According to r2SCAN meta-GGA, K2NaCl3 [P-3m1] has a shear modulus of 12 GPa and a Young's modulus of 29 GPa.
At the GGA-PBEsol level, Ga2GeTe [I-42d] shows a net magnetic moment of 0.0 μB per atom.
At the r2SCAN meta-GGA level, ScZr4Te2Se6 [C2/m] shows a formation energy of -1.5 eV per atom.
At the r2SCAN meta-GGA level, Mg2Al2S5 [P-3m1] shows a theoretical band gap of 2.5 eV.
At the r2SCAN meta-GGA level, the (110) facet of Ruddlesden-Popper strontium orthotitanate shows a surface energy of 1.0 J/m².
According to r2SCAN meta-GGA, Fe5Ge2B [I4/mcm] has a formation energy of 0.0 eV per atom.
According to r2SCAN+rVV10, the (100) facet of orthorhombic germanium monosulfide has a semilocal electron affinity of 3.67 eV and a semilocal ionisation energy of 4.97 eV. In experiments on GeS (Pnma), the electron affinity is 4.11 eV (photoemission ionisation energy minus band gap). In experiments on GeS (orthorhombic (GeS-type, Pnma)), the ionisation energy is 5.7 eV (photoemission).
According to DFT-LDA, Ta5Al3C [P63/mcm] has a theoretical band gap of 0.0 eV.